| compound | space group | case | experiment | method | remark | result |
|---|---|---|---|---|---|---|
| Ti2CAs | R3m | - | - | r²SCAN | - | resistivity–mean free path product in the basal plane 11.31 10⁻¹⁶ Ω m²; ρ<sub>0λ</sub> along c 8.152 10⁻¹⁶ Ω m² |
| KInCl<sub>4</sub> | I-4 | - | - | r²SCAN | - | calculated band gap 4.24 eV |
| NbPt<sub>3</sub> | Pm-3m | - | - | HSE | - | formation energy -0.62 eV atom⁻¹ |
| VFe2Cu | I-4m2 | - | - | PBEsol+SOC | doubtful | DOS within ~0.2 eV of E<sub>F</sub> 0.804 states/eV per atom; maximum spin magnetic moment on a single atom 2.040 μ_B; largest absolute orbital contribution to an atom's magnetic moment 0.048 μ_B |
| Li2O | Pnma | +0.5% uniaxial strain along [010] | - | r²SCAN | - | elastic strain energy 0.096 meV atom⁻¹; σ<sub>uniaxial</sub> (tensile > 0) 0.805 GPa |
| LiNbSeO6 | R3 | - | - | GGA-PBEsol | - | Hill shear modulus 109.0 GPa; aggregate Young's modulus Y (VRH) 254.7 GPa; elastic stiffness coefficient c<sub>11</sub> 249.5 GPa; elastic stiffness coefficient c<sub>12</sub> 21.80 GPa; elastic stiffness coefficient c<sub>13</sub> 85.69 GPa; elastic stiffness coefficient c<sub>33</sub> 285.7 GPa |
| L12 Fe3Ga | Pm-3m | +1.5% shear strain between [001] and [110] | - | PET-OMat-S (machine-learned potential) | - | wavenumber of the lowest-lying optical phonon at the Brillouin zone centre (negative if imaginary) 181.0 cm^-1 |
| beta-molybdenum diboride | - | at p = 10 GPa | MoB2 (P6/mmm) at ambient pressure: volume 8.36 Å³/atom (diffraction) | HSE12s | - | atomic volume 8.7 A^3/atom |
| Ba<sub>2</sub>GaNbO<sub>6</sub> | Fm-3m | under biaxial strain of +3% in the (111) plane, other dimensions fixed | - | r²SCAN | - | mean nearest-neighbour distance 2.205 Å; shortest Nb–neighbor distance in the first coordination shell 2.029 Å; d<sub>max</sub> from Nb to its first coordination shell 2.029 Å |
| YVO<sub>4</sub> (yttrium vanadate) | P4/nbm | - | - | HSE | doubtful: it includes the strain energy of another functional's geometry | formation energy -3.10 eV atom⁻¹ |
| Cs<sub>2</sub>CaH<sub>4</sub> | I4/mmm | - | - | r²SCAN | - | atomic volume 23.4 A^3/atom |
| ordered SnPtS<sub>3.5</sub>Te<sub>0.5</sub> | Cm | - | - | r2SCAN+SOC | doubtful: it includes the strain energy of another functional's geometry | formation energy -0.47 eV atom⁻¹ |
| ordered Ta<sub>0.75</sub>Nb<sub>0.25</sub>SbO | P1 | - | - | MACE-MPA-0 (machine-learned potential) | - | formation energy -1.14 eV atom⁻¹ |
| Mn<sub>2</sub>FeCoNi<sub>8</sub> | Fmmm | - | - | MACE-MPA-0 (machine-learned potential) | not the ground state | speed of sound (shear waves, polycrystal) 3.101 km s⁻¹; Debye temperature from elastic constants 458.2 K |
| ordered Ga<sub>0.4</sub>Al<sub>0.6</sub>P<sub>0.4</sub>Sb<sub>0.6</sub> | R3m | at p = 6 GPa | - | PET-OMAD-S (machine-learned potential) | - | atomic volume 23.1 A^3/atom |
| RbSnAs | R3m | - | - | rMS-RPBEl | - | calculated smallest direct gap 0.513 eV |
| Sc2AlGa | P4/mmm | - | - | HSE | doubtful: it includes the strain energy of another functional's geometry | formation energy -0.55 eV atom⁻¹ |
| Ag<sub>2</sub>GeS<sub>2</sub>Te | Cmc2<sub>1</sub> | shear strain of +4.5% between the [010] and [001] directions | - | PET-MAD-S 1.6 (machine-learned potential) | - | wavenumber of the lowest-lying optical phonon at the Brillouin zone centre (negative if imaginary) 23.49 cm^-1 |
| LaAgO<sub>3</sub> | Ama2 | - | - | HSE | without LO-TO splitting | highest-frequency Γ mode without LO–TO splitting 636 cm^-1 |
| MnAlTe | F-43m | at the lattice parameters of MnRhTe | - | GGA-PBEsol | without LO-TO splitting | highest-frequency Γ mode without LO–TO splitting 290 cm^-1 |
| B1 indium(III) arsenide | - | uniaxial strain ∥ [110]: -4.5%, transverse dimensions constant | - | HISS | - | wavenumber of the lowest-lying optical phonon at the Brillouin zone centre (negative if imaginary) 89.49 cm^-1 |
| InGa<sub>5</sub>TlSb<sub>7</sub> | R3m | - | - | GAM | - | formation energy -0.09 eV atom⁻¹ |
| MgGeSe<sub>2</sub> | P6<sub>3</sub>mc | - | - | rVV10 | - | incompressibility 36 GPa |
| Cs2AuAlH6 | Cm | - | - | GGA-PBEsol | - | speed of sound (shear waves, polycrystal) 1.033 km s⁻¹; Debye temperature from elastic constants 127.6 K |